Compound	Space group	Case	Theory	Remark	Result	experiment
SnS2	-	sheet, +4% uniaxial strain along a shortest lattice vector	GGA-PBEsol	-	average nearest-neighbor distance ⟨dNN⟩ 2.542 angstrom; thickness between the outermost atoms 2.910 angstrom; shortest center-to-vertex distance in the Sn coordination polyhedron 2.542 angstrom; longest Sn–neighbour distance in the first coordination sphere 2.603 angstrom; in-plane transverse strain -0.991 %	-
NbMoN2	P-3m1, No. 164	(11-20) biaxial strain, ε = +1%	PET-OMAD-S (machine-learned potential)	-	strain energy 4.345 meV/atom; mean in-plane normal stress in the tension-positive convention 6.652 GPa	-
MgNi2P	Pnma, No. 62	-	GGA-PBE	-	mean atomic volume 12.8 Å³/atom	-
GeSi4	Cm, No. 8	(100) biaxial strain, ε = +0.5%	GGA-PBE	-	strain energy 0.601 meV/atom; mean in-plane normal stress in the tension-positive convention 0.924 GPa	-
MgSnZn2O4	P-42m, No. 111	-	GGA-PBEsol	-	CBM effective mass 0.41 mₑ	-
WReS4	P-3m1	-	DFT-LDA	doubtful	electronic DOS in a window of about ±0.4 eV centered on the Fermi energy 0.444 states/eV per atom	-
nantokite (CuCl)	-	under uniaxial strain of +4.5% in the [110] direction	PET-OMAD-S+D3(BJ) (machine-learned potential)	without LO-TO splitting	highest phonon wavenumber at q = 0 (without LO–TO splitting) 204 cm⁻¹	unstrained CuCl (F-43m): highest zone-centre phonon 166 cm⁻¹ (4.2 K, inelastic neutron scattering)
SnPt2Te6	-	sheet	HSE	-	VBM depth below vacuum 5.11 eV	-